Simulation summary

compound & symmetry & system & functional & remark & volume per atom [Å3/atom] & experiment \\
\hline
3R-InSe & - & - & r2SCAN+D4 & - & 29.8 & - \\
AgIn$_2$PSe$_2$ & #119 & biaxially strained by +0.5% in the (001) plane & DFT (PBEsol) & - & 26.7 & - \\
alpha-O$_4$SnW & - & biaxially strained by +2.25% in the (100) plane & PET-OMAD-S (machine-learned potential) & - & 14.0 & unstrained O4SnW (Pnna): volume = 13.65 Å³/atom (diffraction) \\
Cu$_2$MoTi$_3$ & #123 & - & DFT (PBEsol) & - & 14.5 & - \\
TiV2Mn3 & P4/mmm & - & DFT (PBEsol) & - & 11.8 & - \\
Cu2InAlOSe3 & P1 & - & r2SCAN+D3(BJ)-ATM & - & 19.6 & - \\
calcite CaCO3 & R-3c & - & DFT (PBEsol) & - & 12.2 & volume = 12.25 Å³/atom (297 K, diffraction) \\
Pb$_2$Pt & #225 & - & hybrid DFT (HSE06) & - & 25.5 & - \\
LiAg3I4 & I-42m & +3% biaxial strain in the (001) plane & PBEsol+D3 & - & 32.7 & - \\
CdMg$_3$S$_2$Te$_3$Zn & #8 & - & DFT (LDA) & - & 27.1 & - \\
ordered Mg$_{0.5}$Cd$_{0.5}$Ag & #225 & - & WC & - & 17.9 & volume = 18.29 Å³/atom (diffraction) \\
Cs$_2$F$_5$KOZr & #107 & - & DFT (r2SCAN) & - & 20.1 & - \\
Sb$_2$Se$_2$Te & #160 & ε_[0001] = +1%, uniaxial & PBEsol+D3(BJ) & - & 26.4 & unstrained Sb2Se2Te (R3m): volume = 28.79 Å³/atom (diffraction) \\
GaRuZn & #47 & - & DFT (r2SCAN) & - & 16.6 & - \\
CsO$_2$Tl & #166 & - & DFT (LDA) & - & 17.3 & - \\
chalcopyrite As$_2$CdSn & - & ε_[110] = +2%, uniaxial & DFT (PBEsol) & - & 28.2 & - \\
Ag$_2$HgI$_4$ & #121 & - & GFN1-xTB (tight binding) & - & 38.2 & Ag2HgI4 (I-4): volume = 36.01 Å³/atom (diffraction) \\
ordered Sn$_{0.25}$Si$_{0.25}$Ge$_{0.5}$ & #115 & at 0.5 GPa & DFT (r2SCAN) & - & 24.6 & - \\
MgZnSeS & P1 & - & DFT (LDA) & - & 21.3 & - \\
CdHg$_4$SeTe$_4$ & #160 & biaxially strained by +1.5% in the (11$\bar{2}$0) plane & DFT (r2SCAN) & - & 34.8 & - \\
As$_3$B$_2$Ga$_2$Sb & #8 & - & PET-OMAD-S (machine-learned potential) & - & 18.8 & - \\
Sn3Se4 & Pbam & - & PET-MAD-S 1.6 (machine-learned potential) & doubtful: it relaxed to a cell whose proportions differ from the given one's by over 8% & 30.3 & - \\
Ba$_2$NSbSr & #123 & - & HISS+SOC & - & 31.4 & - \\
ScIn2AlN4 & R-3m & +1.2% biaxial strain in the (0001) plane & DFT (LDA) & - & 11.1 & - \\
Al$_2$Ru & #139 & - & GAM & - & 13.7 & - \\
AgF$_2$K & #166 & - & DFT (LDA) & doubtful: it relaxed to a cell whose proportions differ from the given one's by over 8% & 18.6 & - \\
Sc$_2$ZnZr & #123 & - & WC & - & 20.3 & - \\
Pd$_2$ZnZr & #139 & - & HISS & - & 16.0 & - \\
GeNb$_2$O$_8$Sr & #12 & biaxially strained by -3% in the (001) plane & DFT (PBEsol) & - & 14.4 & - \\
BiS$_2$Sc & #15 & - & MACE-MPA-0 (machine-learned potential) & - & 25.2 & - \\
AlGa3GeO8 & Cm & - & DFT (r2SCAN) & - & 10.6 & - \\
Pd$_3$Te$_2$ & #155 & - & DFT (LDA) & - & 20.5 & - \\